First-principles data

[PBEsol] ordered Ge₀.₈Sn₀.₂ [C2/m]: formation enthalpy = 0.03 eV per atom
[PBE] CSiO4 [I-4]: electron effective mass = 0.56 m0
[PBEsol] α′-NaV₂O₅, at p = 3 GPa: longest V bond length in the first coordination shell = 1.964 angstrom, volume strain εV = -7.719 %
[PBE] calcium magnesium oxide [Fd3̄m]: ρ = 3.384 g/cm³, mean nearest-neighbour distance = 2.244 angstrom, lattice parameter a = 9.112 angstrom
[LDA] HgMg3S2Se2 [P3m1]: cell volume per atom = 24.7 A^3/atom
[LDA] Fe₅B₂P [I4/mcm], +4.5% (001) biaxial strain: computed Eg = 0.00 eV
[PBE+D3(BJ)] BiTaS2Se2 [P3m1]: elastic stiffness constant C33 = 46.11 GPa, elastic stiffness constant C44 = 6.04 GPa
[PBE+D3(BJ)] tin zirconium niobium sulfide SnZrNb₂S₈ [P3m1], -1.6% (0001) biaxial strain: cell volume per atom = 19.7 A^3/atom
[PBE] MgZnPI [P3m1]: cell volume per atom = 29.4 A^3/atom
[PBE] zinc-blende InAs [F-43m] (remark: without LO-TO splitting): highest Γ-point phonon frequency = 201 cm-1; vs lab value: highest zone-centre phonon = 216.3 cm⁻¹ (Raman line scan)
[PET-MAD-S 1.6+D3(BJ) (machine-learned potential)] titanium tin sulfide TiSnS₄ [P3̄m1], +1.6% (0001) biaxial strain: ΔE vs. the undeformed cell = 5.665 meV atom⁻¹, average of the two in-plane principal stresses (tension taken as positive) = 2.598 GPa
[SevenNet-l3i5 (machine-learned potential)] niobium molybdenum nitride NbMoN₂ [P6̄]: bulk modulus B = 320 GPa
[PBE] scandium gallium germanide Sc₃GaGe [Pm3̄m]: GH = 36.57 GPa, Hill Young's modulus EH = 90.61 GPa, elastic stiffness constant C11 = 167.1 GPa, elastic stiffness constant C12 = 3.16 GPa, elastic stiffness constant C44 = 19.83 GPa, Poisson's ratio (Voigt–Reuss–Hill average) = 0.239
[HSE06] ordered MoSe₀.₅Te₁.₅ [P3m1], +0.5% (0001) biaxial strain: computed Eg = 1.01 eV
[HSE06] cubic perovskite strontium titanate, [110] axis strained by +2.4%, remaining dimensions unchanged: computed lowest direct band-gap energy E_dir = 3.546 eV; vs lab value: unstrained SrTiO3 (perovskite, Pm-3m): smallest direct gap = 3.75 eV (ellipsometry)
[PBE] strontium bismuth copper oxide SrBiCuO₃ [Cmcm]: computed Eg = 1.41 eV